First-principles data

RbAgNpCl6 in P-31c
functional: r2SCAN+U
mean atomic volume: 33.9 Å3/atom

BaAuAl6 in P4/mmm, No. 123
functional: r²SCAN
mean atomic volume: 21.2 Å3/atom

SrCaAg in I4mm
functional: r²SCAN
mean atomic volume: 34.1 Å3/atom

K3Tl3PbO8 in R-3m, No. 166
functional: r²SCAN
mean atomic volume: 16.7 Å3/atom

CrRh3Pt12 in P4/mmm, No. 123
functional: r²SCAN
mean atomic volume: 14.9 Å3/atom

GaCrSe3 in Cmc21, No. 36
functional: r2SCAN+rVV10
mean atomic volume: 22.3 Å3/atom
observed: GaCrSe3 (Pnma): volume 23.41 Å³/atom (diffraction)

Rb4MnF6 in R-3c, No. 167
functional: r2SCAN+U
mean atomic volume: 19.4 Å3/atom

Y5Mg16Cu5 in Cmcm, No. 63
functional: r²SCAN
mean atomic volume: 21.9 Å3/atom

YSc2Hf in R3m, No. 160
functional: r²SCAN
mean atomic volume: 26.1 Å3/atom

Fe2CrSe4 in P-1
functional: r²SCAN
mean atomic volume: 19.7 Å3/atom

C5H5NO5S in P212121, No. 19
functional: r2SCAN+rVV10
mean atomic volume: 9.8 Å3/atom
observed: volume 10.53 Å³/atom (293 K, diffraction)

ZrAs2Se in P4mm, No. 99
functional: r2SCAN+rVV10
mean atomic volume: 22.7 Å3/atom

Zr2FeIr3Si4 in P-4m2, No. 115
functional: r²SCAN
mean atomic volume: 15.4 Å3/atom

Y2In in Cmcm
functional: r²SCAN
mean atomic volume: 28.8 Å3/atom
observed: Y2In (P63/mmc): volume 28.26 Å³/atom (diffraction)

Ba4IrAg3 in Pm, No. 6
functional: r²SCAN
mean atomic volume: 33.5 Å3/atom

KYCuBr5 in C2/c, No. 15
functional: r2SCAN+rVV10
mean atomic volume: 31.6 Å3/atom